Computed values

Sr2TiBiO6 [P4/mmm]; LDA; bulk modulus: 161 GPa
PdTe2 [P-3m1, No. 164]; PBE+D3(BJ); bulk modulus: 73 GPa [expt.: bulk modulus 59 GPa (trigonal layered CdI2-type, powder, 300 K, high-pressure XRD)]
Ni6AuHg [P-6m2, No. 187]; PET-OMat-S (machine-learned potential); bulk modulus: 168 GPa
Co2Ni2GeSi3 [Pm]; PET-OMat-S (machine-learned potential); bulk modulus: 168 GPa
beta-GeTe; PBEsol; bulk modulus: 57 GPa [expt.: GeTe (R3m): bulk modulus 36.7 GPa (resonant ultrasound spectroscopy at room temperature)]
PbZnSSe [R3m, No. 160]; PBE; bulk modulus: 40 GPa
Sn4C3Ge [Amm2, No. 38]; PET-MAD-S 1.6 (machine-learned potential); bulk modulus: 94 GPa
CdAs [P63/mmc, No. 194]; PBE; bulk modulus: 60 GPa
Li3Ga [Fm-3m, No. 225], with the lattice vectors of Li3Ag; LDA; bulk modulus: 28 GPa
ZnHfO3 [R3c, No. 161]; PET-MAD-S 1.6 (machine-learned potential); bulk modulus: 179 GPa
CoNiAl3 [R3m, No. 160]; EAM (force field); bulk modulus: 124 GPa
Pb2HfSnO6 [C2/m]; SevenNet-0+D3(BJ) (machine-learned potential); bulk modulus: 161 GPa
Cu2OS [R-3m, No. 166]; PET-OMat-S (machine-learned potential); bulk modulus: 132 GPa
LaSH [P4/nmm]; r2SCAN+rVV10; bulk modulus: 85 GPa
ordered Ga0.625Al0.375Se [P3m1, No. 156]; PET-OMat-S+D3(BJ) (machine-learned potential); bulk modulus: 30 GPa
Pb2InNbO6 [Amm2]; r²SCAN; bulk modulus: 96 GPa